DFT results

Within DFT (PBEsol), PdAu6Sn (I4/mmm) (on the lattice of PdAu6Ga) is found to have a B0 of 204 GPa.
Within HSE06 hybrid DFT, hexagonal LaPdGa (P-6m2, hexagonal) is found to have a computed E_gap of 0.00 eV.
Within MACE-MPA-0 (machine-learned potential), monoclinic Ni4SiGe3 (Pm, monoclinic) (biaxial ε∥ = +3%, (010) plane) is found to have an atomic volume of 13.4 Å3/atom.
pyrite-type PbO2 (Pa-3) (+3% uniaxial strain along [111]) was studied in r2SCAN meta-GGA, where its atomic volume equals 13.1 Å3/atom. In the lab, unstrained PbO2 (P42/mnm) shows a volume of 13.87 Å³/atom (diffraction).
rhombohedral MgCd3S2Se2 (R3m, rhombohedral) (biaxial ε∥ = +3%, (0001) plane) was studied in HSE06 hybrid DFT, where its atomic volume equals 21.7 Å3/atom.
Within r2SCAN meta-GGA, tetragonal PbCoS2 (P4/nmm, tetragonal) is found to have a density of 6.689 g/cm3, an average distance from each atom to its closest neighbor of 2.431 Å, an a of 4.306 Å, a unit-cell parameter c of 8.844 Å and an avg. NN distance at the Pb site (14 neighbors) of 3.440 Å.
anti-ThCr2Si2-type Gd2BiO2 (under +4.5% shear between [100] and [001]) was studied in PBEsol+U, where its N(E) within ~0.2 eV of EF equals 0.125 states/eV per atom, its spin polarisation in the vicinity of the Fermi level equals -0.81 % and its highest spin moment of any atom equals 6.856 μ_B.
orthorhombic CdGa3 (Cmmm, orthorhombic) (+2% strain applied along the [010] axis) was studied in HSE06 hybrid DFT, where its N(E) within ~0.2 eV of EF equals 0.274 states/eV per atom and its average band velocity magnitude at EF equals 13.82 10⁵ m/s.
Within HSE06 hybrid DFT, monoclinic Mg2MoN3 (C2/c, monoclinic) is found to have a computed E_gap of 0.00 eV.
tetragonal CaMgPb2P4 (I-42m, tetragonal) was studied in MACE-MPA-0 (machine-learned potential), where its energy relative to the ordered I-4 structure equals 8.125 meV atom⁻¹.
monoclinic In3Ga2NAs4 (Cm, monoclinic) was studied in r2SCAN meta-GGA, where its formation energy equals -0.30 eV per atom.
cubic LiNbRuGe (F-43m, cubic) (constrained to the LiNbRuSi lattice) was studied in DFT-LDA, where its B0 equals 220 GPa.
orthorhombic Ga2O3 (Pnma, orthorhombic) (constrained to the Sc2O3 lattice) was studied in mBEEF, where its computed E_gap equals 1.55 eV. In experiments on unstrained Ga2O3 (beta, monoclinic, C2/m), the band gap is 4.6 eV (powder, 300 K, diffuse reflectance).
Within DFT-LDA, orthorhombic CdPb4SeTe4 (Imm2, orthorhombic) is found to have an atomic volume of 31.1 Å3/atom.
Within GFN1-xTB (tight binding), hexagonal InP (P6_3/mmc, hexagonal) is found to have a G_VRH of 43.76 GPa, a Young's modulus (Voigt–Reuss–Hill average) of 113.3 GPa, an elastic tensor component C11 of 120.5 GPa, an elastic tensor component C12 of 67.09 GPa, an elastic tensor component C13 of 71.94 GPa and an elastic tensor component C33 of 176.8 GPa. Measurements on InP (F-43m) find a shear modulus of 34.3 GPa (isotropic average of measured elastic constants) and a Young's modulus of 89 GPa.
beta-W was studied in vdW-DF3-opt1, where its Poisson's ratio (Voigt–Reuss–Hill average) equals 0.309, its longitudinal sound speed in the polycrystalline material equals 5.117 km/s, its vt (polycrystal) equals 2.688 km/s and its Debye temperature ΘD from the average sound velocity equals 354.8 K. Measurements on W (Im-3m) find a Poisson's ratio of 0.28 (wire), a transverse speed of sound of 2.9 km/s and a Debye temperature of 383 K (compiled low-temperature limit). Measurements on W (Pm-3n) find a longitudinal speed of sound of 4.907 km/s (film, picosecond ultrasonics).
Within r2SCAN meta-GGA, orthorhombic Cs4Hg2AsSb (Amm2, orthorhombic) is found to have a formation energy of -0.40 eV per atom.
Within r2SCAN meta-GGA, trigonal NiCu10Al3 (P3m1, trigonal) (external pressure of 4 GPa) is found to have an atomic volume of 11.8 Å3/atom.
monoclinic Ge (C2/m, monoclinic) was studied in DFT-LDA, where its wavenumber of the lowest-lying optical phonon at the Brillouin zone centre (negative if imaginary) equals 50.00 1/cm.
orthorhombic MgZnGa2Al2O8 (Imm2, orthorhombic) was studied in r2SCAN meta-GGA, where its computed E_gap equals 4.28 eV.
Within rev-vdW-DF2, trigonal TaPt4S6Se4 (P3m1, trigonal) is found to have a formation energy of -0.52 eV per atom.
Within r2SCAN meta-GGA, tetragonal Mo4IrRhNi2 (P4/mmm, tetragonal) is found to have a density of 11.97 g/cm3, an average distance from each atom to its closest neighbor of 2.650 Å, an a of 3.748 Å, a unit-cell parameter c of 7.866 Å and an avg. NN distance at the Ni site (12 neighbors) of 2.694 Å.
Within DFT (PBEsol), orthorhombic W5Co (Cmmm, orthorhombic) (-2.25% strain applied along the [100] axis) is found to have a net spin moment of 0.25 μB per atom.
Within PBEsol+SOC, Ba2UNiO6 (Fm-3m) is found to have a computed E_gap of 0.70 eV.
Within r2SCAN meta-GGA, rhombohedral Mg2InSbO6 (R3, rhombohedral) is found to have a threshold energy for strong absorption (10 per micrometer) of 4.149 eV, a R(589 nm) of 10.33 %, a refractive index at a wavelength of 589 nm of 1.947, an extinction coefficient κ (λ = 589 nm) of 0.000, a refractive index at a wavelength of 193 nm of 2.080 and an extinction coefficient κ (λ = 193 nm) of 0.504.
hexagonal LuAg2 (P6/mmm, hexagonal) was studied in r2SCAN meta-GGA, where its density equals 10.37 g/cm3, its average distance from each atom to its closest neighbor equals 2.857 Å, its a equals 4.681 Å, its unit-cell parameter c equals 3.297 Å and its avg. NN distance at the Ag site (3 neighbors) equals 2.703 Å.
SrSnTeO6 (P312) was studied in HSE06 hybrid DFT, where its computed Eg^dir equals 4.794 eV.
Within DFT (PBEsol), tetragonal RuAl2 (I4/mmm, tetragonal) (+1% strain applied along the [110] axis) is found to have a strain energy per atom of 1.243 meV atom⁻¹ and an axial stress under uniaxial loading (tensile positive) of 2.990 GPa.
Within r2SCAN meta-GGA, Cu3TaS3Te (R3m) (+1% uniaxial strain along [1-100]) is found to have a harmonic average of the effective mass of holes over crystal directions of 0.635 mₑ, a strain energy per atom of 0.340 meV atom⁻¹ and an axial stress under uniaxial loading (tensile positive) of 0.592 GPa.
Within PET-MAD-S 1.6 (machine-learned potential), hexagonal Ti3AlC2 (P6_3/mmc, hexagonal) (biaxial ε∥ = -2%, (11-20) plane) is found to have a strain energy per atom of 11.62 meV atom⁻¹ and an average of the two in-plane principal stresses (tension taken as positive) of -7.635 GPa.
Within DFT (PBEsol), V3Co4Ge2Si2 (Immm) (remark: without LO-TO splitting) is found to have a highest-frequency Γ mode without LO–TO splitting of 493 1/cm.
tetragonal CaZrN2 (I-42d, tetragonal) was studied in RPA@r2SCAN, where its formation energy equals -1.37 eV per atom.